Calculated properties

Experiment gives GaN (F-43m) a highest zone-centre phonon of 552 cm⁻¹.
Q: What does LAK give for zinc-blende GaN in F-43m (remark: without LO-TO splitting)?
A: The highest zone-center phonon is 493 cm-1.

Task: estimate the PET-OMat-S (machine-learned potential) result for TiZrSi2 in Pmn21 (+3% uniaxial strain along [100]).
Answer: volume 17 Å³/atom

Task: estimate the SevenNet-0 (machine-learned potential) result for ScGaO3 in R3m.
Answer: lowest optical phonon at the zone centre (negative if imaginary) 83.66 cm⁻¹

Task: estimate the PBE+D3(BJ) result for CdSSe4 in Pmn21 (-0.8% uniaxial strain along [100]).
Answer: volume 31 Å³/atom

Task: estimate the PBEsol result for InAgSe2 in R3m.
Answer: density of states within about 0.2 eV of the Fermi level 0.177 states/eV per atom and energy relative to the I-42d structure 65.47 meV/atom

Q: What does PBE give for Ni2Co3Al5 in P-6m2 (on the lattice of Ru2Co3Al5)?
A: The magnetic moment is 0.6 μB/atom.

Q: What does SCAN give for C15 Ru2Th (-1% biaxial strain in the (001) plane) (remark: doubtful: the average over energy may be far from the value at the Fermi level itself, and can even change the other way)?
A: The density of states within about 0.2 eV of the Fermi level is 1.114 states/eV per atom.

Task: estimate the LDA result for ZnPbNCl in P3m1 (-1.5% biaxial strain in the (0001) plane).
Answer: hole mass (harmonic mean over directions) 1.085 m_e